Calculated properties

[HSE06] NiAs-type NbS: mean atomic volume = 15.3 Å3/atom [experimental value: volume = 15.42 Å³/atom (diffraction)]
[PBEsol0+SOC] potassium titanium tungsten nitride (K2TiWN4) (I-4): mean atomic volume = 16.9 Å3/atom
[PBEsol] W-Co-Ni compound W2Co3Ni3 (R32), biaxial ε∥ = +1.5%, (0001) plane: mean atomic volume = 11.7 Å3/atom
[PBEsol] Hf-Zr-Mn compound HfZr2Mn3 (P-3m1), FM state: mean atomic volume = 15.5 Å3/atom
[r²SCAN+D3(BJ)] C2CuN2Se2 (C2/m), at a pressure of 0.5 GPa: mean atomic volume = 17.3 Å3/atom
[PBEsol] Ti-V-Ni compound Ti2VNi3 (R-3m): mean atomic volume = 12.7 Å3/atom
[r2SCAN] lead tin sulfide (Pb3SnS4) (C2/c), under uniaxial strain of -1% in the [001] direction: mean atomic volume = 26.1 Å3/atom
[HSE06] AsSiTa (P3112): mean atomic volume = 15.4 Å3/atom [experimental value: AsSiTa (P4/nmm): volume = 16.03 Å³/atom (diffraction)]
[PBEsol] Cu-Zn-Al compound Cu3ZnAl2 (Imma), biaxial ε∥ = -2.4%, (001) plane: mean atomic volume = 12.4 Å3/atom
[vdW-DF-cx] Zr-Ir-Pd compound ZrIr2Pd (P4/mmm): mean atomic volume = 15.4 Å3/atom
[PET-MAD-S 1.6 (machine-learned potential)] indium carbide (In4C3) (R-3m): mean atomic volume = 17.0 Å3/atom
[CHGNet 0.3.0 (machine-learned potential)] N3OTaY2 (Immm), at a pressure of 10 GPa: mean atomic volume = 13.0 Å3/atom
[r2SCAN] yttrium bismuth nitride (Y2BiN2) (I4/mmm): mean atomic volume = 22.5 Å3/atom
[r²SCAN+rVV10] Ga2MnS2Se2 (P1): mean atomic volume = 23.0 Å3/atom
[PBEsol] L12 FePd3 (Pm-3m), at 2.5 GPa: mean atomic volume = 13.8 Å3/atom
[r2SCAN] silver aluminum lead oxide (AgAlPbO4) (I-4): mean atomic volume = 16.6 Å3/atom
[WC] chalcopyrite AgAlSe2, under uniaxial strain of -1.6% in the [110] direction: mean atomic volume = 24.0 Å3/atom [experimental value: unstrained AgAlSe2 (I-42d): volume = 23.83 Å³/atom (diffraction)]
[r²SCAN+D3(BJ)+SOC] Zr6SiAs2 (P-62m): mean atomic volume = 19.5 Å3/atom
[r2SCAN] titanium tantalum germanide (TiTa2Ge6) (C222): mean atomic volume = 15.9 Å3/atom
[r2SCAN] ruthenium cobalt silicide (RuCo3Si8) (Cmmm): mean atomic volume = 13.1 Å3/atom
[PBEsol] W-Cr compound W4Cr9 (R-3m): mean atomic volume = 12.7 Å3/atom
[PBEsol] Sc3As2Se (P-3m1), +1% uniaxial strain along [11-20]: mean atomic volume = 19.9 Å3/atom
[PBEsol] calcium scandium sulfide (CaScS2) (R-3m): mean atomic volume = 19.2 Å3/atom
[rVV10] Sr-In-Bi compound Sr2InBi5 (Cmmm): mean atomic volume = 32.8 Å3/atom
[r²SCAN+SOC] Mg-La-Pt-Ag compound Mg4La2PtAg (Amm2): mean atomic volume = 24.3 Å3/atom
[r2SCAN] stannite-type Cu2SiTe4Zn, biaxial ε∥ = +3%, (110) plane: mean atomic volume = 27.7 Å3/atom
[r²SCAN+D3(BJ)] Ne (Fm-3m) (remark: doubtful: two programs disagree under rVV10): mean atomic volume = 17.3 Å3/atom
[PBEsol] Ag2SSeTl2 (P4mm): mean atomic volume = 23.4 Å3/atom
[PET-OMAD-S (machine-learned potential)] Cu2GeSe4Zn (Pmn21), biaxial ε∥ = -1.6%, (100) plane: mean atomic volume = 21.0 Å3/atom [experimental value: unstrained Cu2GeSe4Zn (I-42m): volume = 21.73 Å³/atom (diffraction)]
[PBEsol] AsLi3O4 (P-43n), biaxial ε∥ = -3%, (001) plane: mean atomic volume = 9.8 Å3/atom
[PET-OMAD-S (machine-learned potential)] Ti5Ru6 (Immm), +2% biaxial strain in the (100) plane: mean atomic volume = 15.0 Å3/atom
[rVV10] C8H6F3NO (P-1), at 1.5 GPa: mean atomic volume = 8.9 Å3/atom [experimental value: C8H6F3NO (P-1) at ambient pressure: volume = 10.30 Å³/atom (150 K, diffraction)]